Computed values

Q: What does rVV10 give for a sheet of PbBr2 (space group R-3m) (1 layer)?
A: The E_vac − E_VBM is 7.13 eV.

Q: What does DFT-LDA give for a (11-20)-oriented rhombohedral ordered MgS0.5Se0.5 surface (space group R3m) (18.2 Å film)?
A: The E_vac − E_VBM is 6.39 eV.

Task: estimate the DFT-LDA result for a (11-20)-oriented CuPt-ordered InP0.5As0.5 surface (space group R3m) (8.5 Å film).
Answer: E_vac − E_VBM 5.25 eV

Q: What does HSE06 hybrid DFT give for a sheet of PtTe2?
A: The E_vac − E_VBM is 5.05 eV.

Task: estimate the PBE+D3 result for a (0001)-oriented phenacite-type germanium(IV) nitride surface (4.6 Å film).
Answer: E_vac − E_VBM 6.11 eV

Q: What does optB88-vdW give for a sheet of rhombohedral ScSbSeTe2 (space group R3m) (1 layer) (remark: doubtful)?
A: The E_vac − E_VBM is 5.93 eV.

Q: What does DFT (PBE) give for a (010)-oriented monoclinic In2Al2BP5 surface (space group Cm) (3.8 Å film)?
A: The E_vac − E_VBM is 5.67 eV.

Task: estimate the SCAN result for a (10-10)-oriented hexagonal cadmium(II) sulfide surface (14.3 Å film).
Answer: E_vac − E_VBM 6.22 eV
In experiments on CdS (P63mc), the ionisation energy is 7.26 eV (photoemission).

Q: What does optB88-vdW give for a sheet of monoclinic ordered W0.5Mo0.5O2Br2 (space group Pm) (2 layers)?
A: The E_vac − E_VBM is 6.90 eV.

Q: What does PBE+D3(BJ) give for a (010)-oriented monoclinic AlIn2PSb2 surface (space group Cm) (6.6 Å film)?
A: The E_vac − E_VBM is 4.95 eV.

Q: What does DFT (PBEsol) give for the (0001) surface of alpha-quartz SiO2 (space group P3221) (10.9 Å film)?
A: The E_vac − E_VBM is 8.38 eV.
Experimentally, SiO2 (amorphous) has an ionisation energy of 9.4 eV.

Task: estimate the r2SCAN+D4 result for a sheet of γ-gallium(II) selenide (2 layers).
Answer: E_vac − E_VBM 5.68 eV
Experiment gives GaSe (P-6m2) an ionisation energy of 5.4 eV (ultraviolet photoemission in ultrahigh vacuum).